{"compound": "CMgN₂", "space_group": "R-3m, #166", "system": "-1.5% equibiaxial strain in (11-20)", "method": "r2SCAN meta-GGA", "hole mass (harmonic mean over directions) [m_e]": 1.159, "energy relative to the unstrained cell [meV/atom]": 4.721, "mean in-plane stress, positive in tension [GPa]": -4.716}
{"compound": "In2Ga2Al3P7", "space_group": "R3m", "method": "TASK", "hole mass (harmonic mean over directions) [m_e]": 0.372, "median energy of the optical transitions [eV]": 5.700}
{"compound": "MgHfSi2O7", "space_group": "C2", "method": "DFT (PBEsol)", "hole mass (harmonic mean over directions) [m_e]": 2.357, "median energy of the optical transitions [eV]": 10.77}
{"compound": "BiIrSe", "space_group": "P2₁3, #198", "system": "uniaxially strained by -1.6% along [111]", "method": "MS1", "hole mass (harmonic mean over directions) [m_e]": 0.334}
{"compound": "O3-CoNaO₂", "space_group": "R-3m, #166", "system": "uniaxially strained by +1% along [1-100]", "method": "DFT-LDA", "remark": "doubtful", "hole mass (harmonic mean over directions) [m_e]": 4.361}
{"compound": "Cr₂KO₈RbSr", "space_group": "R3m, #160", "system": "+4.5% equibiaxial strain in (0001)", "method": "r2SCAN meta-GGA", "remark": "doubtful", "hole mass (harmonic mean over directions) [m_e]": 3.550}
{"compound": "C₆H₁₃ClN₂", "space_group": "Cmc2₁, #36", "system": "at 2 GPa", "method": "r²SCAN+D3(BJ)", "remark": "doubtful: two programs disagree under rVV10", "hole mass (harmonic mean over directions) [m_e]": 5.865}
{"compound": "Li₂MgS₄Sn", "space_group": "I-4, #82", "method": "mBEEF", "hole mass (harmonic mean over directions) [m_e]": 0.923}
{"compound": "Al₇P₄Sb₃", "space_group": "R3, #146", "system": "-2% equibiaxial strain in (11-20)", "method": "r2SCAN meta-GGA", "hole mass (harmonic mean over directions) [m_e]": 0.349, "energy relative to the unstrained cell [meV/atom]": 9.200, "mean in-plane stress, positive in tension [GPa]": -3.126}
{"compound": "LiNb13O33", "space_group": "C2/m", "system": "+1.5% shear strain between [100] and [010]", "method": "DFT (PBEsol)", "remark": "doubtful: the cells may differ in a second way, such as a distortion that only some of them made, so their differences needn't come from the stated change", "hole mass (harmonic mean over directions) [m_e]": 7.838, "energy relative to the unstrained cell [meV/atom]": 0.129}
{"compound": "LaBi2O4Cl", "space_group": "P4/mmm", "system": "-0.5% biaxial strain in the (001) plane", "method": "vdW-DF-C09", "hole mass (harmonic mean over directions) [m_e]": 0.996}
{"compound": "Ba₄Br₂ClGe₂IN₄", "space_group": "P1, #1", "method": "SCAN", "remark": "doubtful", "hole mass (harmonic mean over directions) [m_e]": 2.873}
{"compound": "O₃PbSi", "space_group": "Pmmn, #59", "method": "DFT-LDA", "remark": "doubtful", "hole mass (harmonic mean over directions) [m_e]": 1.651}
{"compound": "ordered Cs₀.₅K₁.₅S", "space_group": "P-4m2, #115", "method": "LDA (VWN)", "hole mass (harmonic mean over directions) [m_e]": 1.976}
{"compound": "LaScO3", "space_group": "P3m1", "method": "r2SCAN meta-GGA", "hole mass (harmonic mean over directions) [m_e]": 1.984}
{"compound": "F₆PbRbRh", "space_group": "F-43m, #216", "method": "r2SCAN meta-GGA", "remark": "doubtful", "hole mass (harmonic mean over directions) [m_e]": 5.570}
{"compound": "Ba₂H₃N₃Sr₄", "space_group": "C2/m, #12", "system": "+1.5% equibiaxial strain in (010)", "method": "HSE06 hybrid DFT", "remark": "doubtful", "hole mass (harmonic mean over directions) [m_e]": 1.840}
{"compound": "Cd₂HgS₄Zn", "space_group": "Cm, #8", "method": "r2SCAN meta-GGA", "hole mass (harmonic mean over directions) [m_e]": 0.301}
{"compound": "ZrPtO4", "space_group": "I41md", "method": "SCAN", "hole mass (harmonic mean over directions) [m_e]": 1.556}
{"compound": "HfTi2SnS8", "space_group": "P3m1", "system": "at 3 GPa", "method": "SCAN+rVV10", "hole mass (harmonic mean over directions) [m_e]": 0.771}
{"compound": "alpha-F₂Kr", "space_group": "I4/mmm, #139", "method": "DFT-LDA", "remark": "doubtful", "hole mass (harmonic mean over directions) [m_e]": 2.095}
{"compound": "CdH₂", "space_group": "Pbcn, #60", "method": "vdW-DF3-opt2", "hole mass (harmonic mean over directions) [m_e]": 0.417}
{"compound": "beta-SnSe", "space_group": "Cmcm", "system": "+3% biaxial strain in the (001) plane", "method": "rVV10", "hole mass (harmonic mean over directions) [m_e]": 0.135, "energy relative to the unstrained cell [meV/atom]": 8.381, "mean in-plane stress, positive in tension [GPa]": 1.498, "experimental value": "unstrained SnSe (Pnma): hole mass = 0.35 m_e (photoemission)"}
{"compound": "Br₄CsLi₂Rb", "space_group": "Imm2, #44", "method": "DFT (PBEsol)", "remark": "doubtful", "hole mass (harmonic mean over directions) [m_e]": 1.129}
{"compound": "Li₂SSe₃Ta₂", "space_group": "P3m1, #156", "method": "TASK", "hole mass (harmonic mean over directions) [m_e]": 0.591}
{"compound": "C₂H₆Zn", "space_group": "P2₁/c, #14", "method": "r²SCAN+D3(BJ)", "remark": "doubtful", "hole mass (harmonic mean over directions) [m_e]": 2.448}
{"compound": "C₁₆H₂₂O₈", "space_group": "P-1, #2", "system": "at 2 GPa", "method": "rVV10", "remark": "doubtful: two programs disagree under rVV10", "hole mass (harmonic mean over directions) [m_e]": 2.147}
{"compound": "IOSc", "space_group": "C2/m, #12", "system": "-2% equibiaxial strain in (100)", "method": "rVV10", "hole mass (harmonic mean over directions) [m_e]": 0.672, "energy relative to the unstrained cell [meV/atom]": 8.799, "mean in-plane stress, positive in tension [GPa]": -3.218}
{"compound": "PbCdSe2", "space_group": "P3m1", "method": "DFT-LDA", "remark": "doubtful", "hole mass (harmonic mean over directions) [m_e]": 0.567}
{"compound": "KNaPH", "space_group": "P3m1", "system": "-1.5% uniaxial strain along [11-20]", "method": "AM05", "hole mass (harmonic mean over directions) [m_e]": 1.015, "energy relative to the unstrained cell [meV/atom]": 0.568, "uniaxial stress, positive in tension [GPa]": -0.534}
{"compound": "FeP₄Ru", "space_group": "P2/m, #10", "system": "+2% equibiaxial strain in (001)", "method": "r2SCAN meta-GGA", "remark": "doubtful", "hole mass (harmonic mean over directions) [m_e]": 0.715}
{"compound": "CuFSeSr", "space_group": "P4/nmm, #129", "system": "same cell size and shape as SrCuSF", "method": "HSEsol", "remark": "doubtful", "hole mass (harmonic mean over directions) [m_e]": 0.611}